DFT results

## spinel MgIn2O4 in Fd-3m
HSE06 results
calculated direct band gap: 3.54 eV
calculated E$_{g}$ (with SOC): 3.54 eV

## Y2O2S in P63/mmc
HSE06 results
calculated direct band gap: 4.12 eV
calculated E$_{g}$ (with SOC): 3.94 eV
expt.: Y2O2S (P-3m1): band gap = 4.8 eV

## C7H8ClNOZn in P212121
HSE06 results
calculated direct band gap: 4.74 eV
calculated E$_{g}$ (with SOC): 4.55 eV

## K4NiO4 in P42/nmc
HSE06 results
calculated direct band gap: 2.00 eV

## Al$_{2}$Si$_{4}$O$_{12}$ in #2
HSE06 results
calculated direct band gap: 5.73 eV
calculated E$_{g}$ (with SOC): 5.71 eV

## YTb$_{2}$Li$_{3}$Se$_{6}$ in #12
r2SCAN results
remark: 4f levels left out
calculated direct band gap: 2.49 eV

## InK$_{2}$RbCl$_{4}$ in #10
HSE06 results
calculated direct band gap: 4.37 eV
calculated E$_{g}$ (with SOC): 4.25 eV

## C9H9Cl2NO in P-1
r2SCAN+rVV10 results
calculated direct band gap: 3.33 eV